Computed values

At the DFT (r2SCAN) level, the (11-20) face of rhombohedral Hf4N3 (R3m, rhombohedral) (4.8-Å-thick slab) shows a density of states N(E) averaged over approximately EF ± 0.2 eV of 0.615 states/eV per atom.
At the DFT-PBE level, an isolated sheet of SrPb2Sn3O6 (remark: doubtful: the cell and its end members may not have kept one structure) shows an E_mix (reference: PbSnO2 and SrSnO2 sheets of the same type) of -19.24 meV atom⁻¹.
At the DFT-PBEsol level, tetragonal Sc2GaN3 (I4/mmm, tetragonal) shows a lattice parameter a of 3.126 angstrom and a cell length c of 13.15 angstrom.
According to DFT-PBEsol, the (11-20) face of trigonal HfZrNbN3 (P3m1, trigonal) (7.9-Å-thick slab) has a density of states N(E) averaged over approximately EF ± 0.2 eV of 0.487 states/eV per atom.
According to DFT-PBEsol, orthorhombic ZrTa2C3 (Immm, orthorhombic) has an average volume per atom of 11.5 Å3/atom.
At the PBE+D3(BJ) level, an isolated sheet of hexagonal MoSSe (P6_3mc, hexagonal) (N = 3 layers) (remark: doubtful) shows an electron affinity of 5.56 eV.
At the DFT-PBEsol level, a neutral Ni_Co center in rhombohedral CoNiSi4 (R-3m, rhombohedral) (24-atom host supercell) shows a mean outward NN displacement Δr around the defect of 0.027 angstrom and a largest displacement of a host atom of 0.027 angstrom.
According to DFT-PBEsol, a Hf_Sc center in rhombohedral ScTiC2 (R-3m, rhombohedral) (14.3% Hf doping) has a lattice parameter a of 3.137 angstrom, a cell length c of 15.55 angstrom, a mean distance between the dopant and its 6 nearest neighbours of 2.265 angstrom and a volumetric strain based on volume per atom of -0.083 %.
At the optB86b-vdW level, a sheet of 2H-SnS2 (P-3m1) (3 layers) shows an electron affinity of 5.38 eV. Measurements on SnS2 (P-3m1) find an electron affinity of 4.16 eV (single crystal, 300 K, slight surface contamination, possible band bending, XPS and IPES).
At the MACE-MPA-0 (machine-learned potential) level, the (001) face of monoclinic GeSiO4 (P2_1, monoclinic) (7.1-Å-thick slab) shows a surface formation energy of 1.41 J/m^2.
According to PBE+D3(BJ), an isolated sheet of trigonal InGaSe2 (P3m1, trigonal) (N = 4 layers) has an effective mass of electrons of 0.14 m0.
At the r²SCAN+D3(BJ) level, a sheet of TaVMoO8 (remark: doubtful) shows an electron affinity of 7.45 eV.
At the DFT (r2SCAN) level, KSbSe2 (P2/c) shows an effective mass of electrons of 0.40 m0.
At the r²SCANh level, a neutral P interstitial in Al2PAs (R3m) (under +1.2% of biaxial strain in the (0001) plane ({111} on the underlying cubic axes), 28-atom cell) (remark: doubtful) shows a calculated largest gap near EF of 0.817 eV.
At the HSE06@PBE level, an isolated sheet of SnSe2 (tin(IV) selenide) shows an E_vac − E_VBM of 6.41 eV.
According to DFT (LDA), the (100) face of monoclinic MgZn4O5 (C2/m, monoclinic) (4.3-Å-thick slab) (remark: doubtful: the gap is so narrow that the bands may be crossed or inverted) has a calculated min. direct gap of 0.087 eV. In the lab, Zn0.8Mg0.2O (alloy, Fm-3m) shows a smallest direct gap of 4.73 eV (film, abstract says band gap).